Calculated properties

formula  symmetry  system  theory  remark  result  experimental value
HfNi4Li  F-43m  -  SevenNet-l3i5 (machine-learned potential)  without LO-TO splitting  highest-frequency Γ mode without LO–TO splitting 350 cm-1  -
LiNbRuGe  F-43m  on the lattice of LiNbRuSi  HSE06 hybrid DFT  -  computed band gap 0.97 eV  -
monoclinic NbLuSr2O6  C2/m  -  HSEsol  -  computed band gap 4.73 eV  -
ilmenite-type MnGeO3  R-3  -  PBEsol+U  -  maximum atom-resolved spin moment 4.609 μB  ordered moment 4.6 μB (for Mn, 4.2 K, time-of-flight neutron powder diffraction)
tetragonal InNi2Pd  I-4m2  -  HSE06 hybrid DFT  -  computed band gap 0.00 eV  -
orthorhombic SnNb2Ca2Ge  Cmcm  uniaxial [010] strain of -0.5%  SevenNet-l3i5 (machine-learned potential)  -  strain energy 0.135 meV/atom; σ_uniaxial (tensile > 0) -0.365 GPa  -
NiAs-type MgTe  P63/mmc  +1% uniaxial strain along [1-100]  DFT-LDA  -  hole eff. mass (directional harmonic avg.) 0.275 m0; strain energy 0.494 meV/atom; σ_uniaxial (tensile > 0) 0.622 GPa  -
tetragonal Al4Fe3Ru  P4/mmm  -  PET-OMat-S (machine-learned potential)  -  minimum optical phonon frequency ω_min at the Γ point (imaginary modes negative) 113.6 cm-1  -
orthorhombic Ni4FeOs  Pmmm  -  PBEsol+DMFT  -  largest paramagnetic-state d-shell local moment at long times 2.393 μB; largest unscreened (instantaneous) d-shell local moment 2.671 μB  -
rhombohedral GaAl3P3Bi  R3m  -  r2SCAN meta-GGA  -  incompressibility 74 GPa  -
tetragonal TaCaNO2  I4/mcm  -  GGA-PBEsol  -  hole eff. mass (directional harmonic avg.) 0.399 m0  -
TiNi3  Fm-3m  -  DFT-LDA  without LO-TO splitting  highest-frequency Γ mode without LO–TO splitting 255 cm-1  -
tetragonal Co4W4Ta  I4/mmm  in the unit cell of TaW4Mo4  r2SCAN meta-GGA  -  net magnetic moment μ 0.90 μB/atom  -
trigonal PbGe3C2  P3m1  biaxial ε∥ = -1.5%, (11-20) plane  CHGNet 0.3.0 (machine-learned potential)  doubtful: it relaxed to a cell whose proportions differ from the given one's by over 8%  volume per atom 18.3 A^3/atom  -
tetragonal Sc5PSe4  I4/m  -  r2SCAN meta-GGA  -  E_f -1.84 eV/atom  -
monoclinic SnHg5STeSe4  Cm  -  optB86b-vdW  -  density of electronic states g(E) within roughly 0.4 eV on either side of the Fermi level 0.297 states/eV per atom  -
Sr2Pd3MgBi4  P-4m2  -  mBEEF  -  E_f -0.70 eV/atom  -
Ni3Pd3InSn  Pm  +1% biaxial strain in the (010) plane  MACE-MPA-0 (machine-learned potential)  -  volume per atom 15.0 A^3/atom  -
hexagonal BiNiLa  P63/mmc  -  r2SCAN meta-GGA  -  volume per atom 25.0 A^3/atom  -
RuO4  C2/c  -0.75% uniaxial strain along [100]  r2SCAN+D3(BJ)  -  maximum distance from Ru to its first-shell neighbors 1.689 angstrom; mean strain normal to the load axis 0.167 %  -
In5Ga3S8  Pm  -  GGA-PBEsol  doubtful  a 4.391 angstrom  -
RhCuIn3  I4mm  -  DFT-LDA  doubtful: it includes the strain energy of another functional's geometry  E_f -0.04 eV/atom  -
trigonal Zn5Mg3S6Se2  P3m1  in the unit cell of Cd3Zn5S6Se2  vdW-DF-cx  -  computed smallest valence-to-conduction band gap at the same k-point 1.703 eV  -
orthorhombic ScGe2 (scandium digermanide)  Cmcm  +2.25% shear deformation between [100] and [001]  rSCAN  -  density of electronic states g(E) within roughly 0.2 eV on either side of the Fermi level 0.380 states/eV per atom  -